According to vdW-DF-C09, NaGaS2 (space group P-3m1) has a lowest optical phonon at the zone centre (negative if imaginary) of 132.6 cm⁻¹.

At the GW (G0W0@r2SCAN) level, Ga2AlN3 (space group C2221) shows a calculated smallest direct gap of 4.051 eV. When Ga2AlN3 (alloy, P63mc) is measured, the band gap is 4.09 eV (film, photoluminescence peak).

At the GGA-PBEsol level, CsRbCdBe2O4 (space group Cm) shows a mean electron effective mass of 0.38 m_e.

At the DFT-LDA level, PdNiIn3 (space group P3m1) shows a volume of 17.8 Å³/atom.

At the r²SCAN level, Cd5ZnSeS3Te2 (space group Cm) shows a lowest optical phonon at the zone centre (negative if imaginary) of 32.90 cm⁻¹.

At the r²SCAN level, ordered Sn0.25Si0.75 (space group Cmcm) (-3% biaxial strain in the (001) plane, other dimensions held) shows a mean distance to the nearest neighbour of 2.393 Å, a shortest distance from Sn to its first shell of neighbours of 2.467 Å and a longest distance from Sn to its first shell of neighbours of 2.629 Å.

According to PET-OMat-S (machine-learned potential), Mg2Hg4Se5Te (space group P3m1) has a shear modulus (Hill average) of 13.95 GPa, a Young's modulus (Hill average) of 37.48 GPa, an elastic constant C11 of 60.18 GPa, an elastic constant C12 of 33.29 GPa, an elastic constant C13 of 26.92 GPa and an elastic constant C33 of 63.55 GPa.

At the PET-OMat-S (machine-learned potential) level, Zr2WRh (space group P4/mmm) shows a formation energy of -0.37 eV/atom.